DFT results

Nb3Mo4Cu (#139) by DFT-HSE06 => volume 15.9 Å³ per atom
PdAuAgCu (#99) by r²SCAN+D3(BJ)-ATM+SOC => volume 15.1 Å³ per atom
Pt2Cu5Ag (#139) by r²SCAN+D3(BJ)-ATM+SOC => volume 13.1 Å³ per atom
ScHf4Ti (Amm2), -2.4% biaxial strain in the (100) plane by TM => volume 20.6 Å³ per atom
Sr2RuGa (#160), pressurized to 1.5 GPa by DFT-PBEsol => volume 29.9 Å³ per atom
CuAlTe2 (I-42d) by MACE-MPA-0+D3(BJ) (machine-learned potential) => volume 27.1 Å³ per atom
Ba4SiGeO8 (Pmn21) by r²SCAN+D3(BJ) => volume 16.2 Å³ per atom
rutile-type iridium oxide, uniaxially strained by +2% along [110] by DFT-r2SCAN => volume 10.8 Å³ per atom; vs experiment: unstrained IrO2 (P42/mnm): volume = 10.68 Å³/atom (diffraction)